With PET-OMATPES (a learned potential that was trained on r2SCAN), at its own relaxed structure and not DFT's, we obtain for thallium monochloride in Pm3̄m, cubic a volume per atom of 28.2 Å³ per atom. Experimentally, TlCl (Pm-3m) has a volume of 29.68 Å³/atom (diffraction).
Calculations on rock-salt BaSe in Fm-3m with r2SCAN+D4 yield a G_iso of 23.3 GPa, a Young's modulus (isotropic average) of 58.5 GPa, an orientation-averaged Poisson's ratio of 0.254, a C11 of 91.4 GPa, a C12 of 13.8 GPa and a C13 of 13.8 GPa.
With revPBE, we obtain for hexagonal close-packed elemental magnesium a C33 of 62.2 GPa, a C44 of 17.3 GPa and a C66 of 16.9 GPa. In experiments on it, the C33 is 61.5 GPa (hexagonal, single crystal, 298 K), the C44 is 16 GPa (hcp, 298 K) and the C66 is 16.8 GPa (hcp, single crystal).
Calculations on scheelite strontium tungsten oxide in I4₁/a, tetragonal with r2SCANh (remark: the highest of several in any direction) yield a LO(Γ) frequency of 920 cm⁻¹.
Calculations on B2 TiNi in Pm-3m with HSEsol yield a formation enthalpy of -0.40 eV per atom. In the lab, it shows a formation enthalpy of -67 kJ/mol, or -0.347 eV/atom (B2).
Calculations on cesium samarium cadmium selenide (CsSmCdSe₃) in Cmcm, orthorhombic with DFT-PBEsol yield an a-axis lattice constant of 4.276 Å, a b of 15.840 Å and a c-axis length of 11.116 Å. Experiment gives it a = 4.3, b = 15.779, c = 11.201 Å (153 K, diffraction, on the paper's own axes).
Calculations on gamma-dinickel orthosilicate with r2SCAN+rVV10 (remark: in its own antiferromagnetic order) yield a total magnetic moment per atom of 0.00 Bohr magnetons per atom.
Calculations on Ni3Sn-type lanthanum trialuminide in P6₃/mmc, hexagonal with DFT-PBEsol yield a formation enthalpy of -0.44 eV per atom. In experiments on it, the formation enthalpy is -176 kJ/mol, or -0.456 eV/atom (powder, direct calorimetry).
With vdW-DF-cx, we obtain for SmBiW2O9 in Pnma a volume per atom of 14.1 Å³ per atom. Experiment gives it a volume of 14.09 Å³/atom (293 K, diffraction).
Calculations on xenotime terbium(III) phosphate with r2SCAN, Reuss's bound, as under hydrostatic pressure yield a bulk modulus B of 148 GPa.
Calculations on uranium tetraboride in P4/mbm, tetragonal with DFT-r2SCAN yield a site-resolved spin magnetic moment of U of 1.82 μB.
With HSE06+D3, we obtain for ScF3 in Pm-3m a formation enthalpy of -4.16 eV per atom. In experiments on it, the formation enthalpy is -389.4 kcal/mol (298 K).
With HSE06+D3, we obtain for rutile SnO2 in P42/mnm an a-axis lattice constant of 4.722 Å and a c-axis length of 3.179 Å. When it is measured, a = 4.74 Å.
With revPBE, we obtain for β-SrCN2 in R-3m a volume per atom of 18.1 Å³ per atom. Measurements on it find a volume of 17.12 Å³/atom (293 K, diffraction).
Calculations on Nowotny chimney-ladder Mn₁₅Si₂₆ with vdW-DF-cx yield a formation enthalpy of -0.49 eV per atom.
Calculations on chalcopyrite copper thiogallate with PET-OMAD, harmonic, on a structure that the potential relaxed and DFT didn't (remark: without LO-TO splitting) yield a highest Γ-point phonon frequency of 351 cm⁻¹. When it is measured, the highest zone-centre phonon is 372 cm⁻¹ (chalcopyrite, Raman spectroscopy).